Calculated properties

Calculations on HfNbO4 in P-4m2 with r²SCAN yield a density of electronic states g(E) within roughly 0.2 eV on either side of the Fermi level of 0.657 states/eV per atom. Calculations on SrZnAsI in Pmm2 with PBE+D3(BJ) yield a calculated min. direct gap of 1.455 eV. Calculations on the indium aluminum oxide InAlO<sub>3</sub> in R3c, no. 161 with SevenNet-0 (machine-learned potential) yield an incompressibility of 161 GPa. With PET-OMat-S (machine-learned potential), we obtain for the Ag-Au-In compound Ag<sub>5</sub>AuIn<sub>2</sub> in C222, no. 21 (-1.6% uniaxial deformation along [010]) an atomic volume of 19.0 Å^3/atom. Calculations on Cd2Si2As3I3 in Cm with r²SCAN (remark: doubtful) yield a density of electronic states g(E) within roughly 0.2 eV on either side of the Fermi level of 0.160 states/eV per atom. With GGA-PBE, we obtain for the rhodium cobalt tin phosphide Rh<sub>3</sub>Co<sub>2</sub>Sn<sub>2</sub>P in Pbam, no. 55 a net magnetic moment μ of 0.00 μB/atom. With rev-vdW-DF2, we obtain for MnFeSe2 in P-4m2 an atomic volume of 18.1 Å^3/atom. Calculations on the zinc gallium silicide Zn<sub>2</sub>GaSi in Fm-3m, no. 225 (under 12 GPa) with GGA-PBEsol (remark: doubtful: the k-mesh, or the interpolation on it, may be too coarse) yield a density of electronic states g(E) within roughly 0.2 eV on either side of the Fermi level of 0.409 states/eV per atom and an average electron speed at the Fermi level of 11.38 10⁵ m/s. Calculations on the Ru-Cu compound RuCu in P-6m2, no. 187 with BLYP yield an atomic volume of 13.8 Å^3/atom. Calculations on BaLiAgGeSe<sub>4</sub> in I-4, no. 82 (+3% uniaxial deformation along [001]) with optB88-vdW yield a calculated bandgap of 0.75 eV. Calculations on PbSi<sub>2</sub>CGe<sub>2</sub> in P3m1, no. 156 ((0001) biaxial strain, ε<sub>∥</sub> = +1.6%, ε<sub>⊥</sub> = 0) with rVV10 yield a density of electronic states g(E) within roughly 0.2 eV on either side of the Fermi level of 0.250 states/eV per atom, an E<sub>strain</sub> of 4.838 meV atom⁻¹ and an average in-plane normal stress (+ tensile, − compressive) of 2.534 GPa. Calculations on Ca<sub>4</sub>Bi<sub>2</sub>PN in Amm2, no. 38 (same cell size and shape as Sr<sub>4</sub>Bi<sub>2</sub>PN) with r²SCAN yield an average nearest-neighbor distance of 2.828 angstrom and a mean first-shell distance ⟨R⟩ for the Ca site of 2.776 angstrom. With GGA-PBEsol, we obtain for a sheet of Hf2TiSe6 (+2% uniaxial strain in its plane, at right angles to a shortest lattice vector, other dimensions held) (remark: doubtful: the gap is so narrow that the bands may be crossed or inverted) a calculated min. direct gap of 0.493 eV. Calculations on berlinite aluminum phosphate with r²SCAN yield a calculated min. direct gap of 6.346 eV. Calculations on the gold gallium fluoride AuGaF<sub>4</sub> in Cmmm, no. 65 (same cell size and shape as AuScF<sub>4</sub>) with r2SCAN+D3(BJ)-ATM yield an electron effective mass of 0.59 m0. Calculations on ZrAgSi2 in P4/nmm (+5.4% shear strain between [110] and [001]) with PET-OMat-S (machine-learned potential) yield an E<sub>strain</sub> of 11.39 meV atom⁻¹ and a shear stress component of 3.904 GPa. With GGA-PBEsol, we obtain for VHfCN in R3m, no. 160 ((0001)-plane biaxial strain: -0.5%) a density of electronic states g(E) within roughly 0.2 eV on either side of the Fermi level of 0.427 states/eV per atom, an average electron speed at the Fermi level of 4.171 10⁵ m/s, an E<sub>strain</sub> of 0.944 meV atom⁻¹ and an average in-plane normal stress (+ tensile, − compressive) of -2.944 GPa. Calculations on the Ag-Cu-In compound Ag<sub>5</sub>CuIn<sub>2</sub> in Pmm2, no. 25 ([010] axis strained by +3%, remaining dimensions unchanged) with PET-OMAD-S (machine-learned potential) yield an E<sub>strain</sub> of 5.251 meV atom⁻¹ and a uniaxial stress (tension positive) of 3.197 GPa. Calculations on K2NiF4-type La<sub>2</sub>CoO<sub>4</sub> (-1% uniaxial deformation along [100]) with GGA-PBE yield a c of 12.85 angstrom, a mass density of 7.069 g/cc, an average nearest-neighbor distance of 2.150 angstrom, a minimum first-shell coordination distance d<sub>min</sub> of O of 1.899 angstrom and a longest O–neighbour distance in the first coordination sphere of 2.340 angstrom. Calculations on the samarium gold silver antimonide Sm<sub>2</sub>AuAgSb<sub>4</sub> in P-4m2, no. 115 with PET-OMat-S (machine-learned potential) (remark: not the ground state) yield an atomic volume of 25.2 Å^3/atom. With Tersoff (force field), we obtain for GeSi2 in C2/c (-3.6% biaxial strain in the (001) plane, other dimensions held) an E<sub>strain</sub> of 41.10 meV atom⁻¹ and an average in-plane normal stress (+ tensile, − compressive) of -9.432 GPa. With PET-OMat-S (machine-learned potential), we obtain for the V-Nb compound VNb in P2<sub>1</sub>/m, no. 11 a lowest zone-centre optic mode frequency (negative when imaginary) of 99.76 cm-1. With optB88-vdW, we obtain for Al3B5N8 in Cm (+2% uniaxial strain along [100], other dimensions held) (remark: doubtful) a hole effective mass m<sub>h</sub>* harmonically averaged over directions of 0.804 m0. Calculations on luzonite-type In<sub>0.75</sub>Ga<sub>0.25</sub>As in P-43m, no. 215 with PBE0 yield a calculated min. direct gap of 1.336 eV. As measured, In0.75Ga0.25As (alloy, F-43m) has a band gap of 0.57 eV (13 K, photoluminescence).